Simulation summary

formula; space group; functional; result; measured
silver lead vanadium oxide AgPbVO4; P-1; r2SCAN; calculated least direct gap 2.91 eV; -
CuO; C2/c; a learned potential, on a structure that the potential relaxed and DFT didn't; "volume by a learned potential, on a structure that it relaxed and DFT didn't 9.62 Å³ per atom; formation energy by a learned potential, on a structure that it relaxed and DFT didn't -0.686 eV per atom; energy above rivals by a learned potential, on a structure that it relaxed and DFT didn't 78 meV per atom"; "CuO (Cc): volume 10.19 Å³/atom (diffraction); CuO (monoclinic, C2/c): formation enthalpy -155 kJ/mol (298 K)"
manganese beryllium boride Mn2BeB5; Cm; r2SCAN; volume 7.7 Å³ per atom; -
α-Hg3S2Cl2; -; HSE06+D3; calculated band gap 3.11 eV; band gap 2.56 eV (indirect)